r2SCAN run on tetragonal lanthanum copper cobalt phosphide (LaCuCoP2) [I-4m2, tetragonal] (remark: doubtful: it relaxed to a cell whose proportions differ from the given one's by over 8%) finished: cell volume per atom = 16.4 Å³/atom
PBEsol run on tetragonal Mg-Ru-Al compound MgRu2Al3 [P4/mmm, tetragonal] finished: cell volume per atom = 14.7 Å³/atom
PBEsol run on orthorhombic Mn-Fe-Zn-Al compound MnFe3Zn2Al2 [Fmmm, orthorhombic] finished: cell volume per atom = 12.3 Å³/atom
PET-OMat-S+D3(BJ) (machine-learned potential) run on Li2CuPS4 [Aem2] finished: cell volume per atom = 17.8 Å³/atom
PBEsol run on orthorhombic magnesium metastannate (MgSnO3) [Cmcm, orthorhombic] finished: cell volume per atom = 10.9 Å³/atom
PET-OMat-S (machine-learned potential) run on monoclinic manganese silver aluminum sulfide (Mn2Ag2AlS6) [C2/m, monoclinic] finished: cell volume per atom = 20.2 Å³/atom
SevenNet-l3i5 (machine-learned potential) run on Hf7ZrC4S2O2 [Pm] finished: cell volume per atom = 13.8 Å³/atom
r2SCAN run on tetragonal tantalum niobium oxide (Ta2NbO6) [P4_2/mnm, tetragonal] finished: cell volume per atom = 11.8 Å³/atom
PBEsol run on orthorhombic Ti3Ru3IrPt2Sn3 [Imm2, orthorhombic] finished: cell volume per atom = 15.5 Å³/atom
PET-OMat-S (machine-learned potential) run on orthorhombic Al5NP3As [Imm2, orthorhombic] finished: cell volume per atom = 18.7 Å³/atom
HSE06 run on tetragonal copper aluminum diselenide (CuAlSe2) [P4_2/m, tetragonal] finished: cell volume per atom = 28.8 Å³/atom; vs experiment: CuAlSe2 (I-42d): volume 21.54 Å³/atom (diffraction)
PBEsol run on orthorhombic Nb-V-Ir-Au compound Nb5VIrAu [Pmm2, orthorhombic] finished: cell volume per atom = 16.5 Å³/atom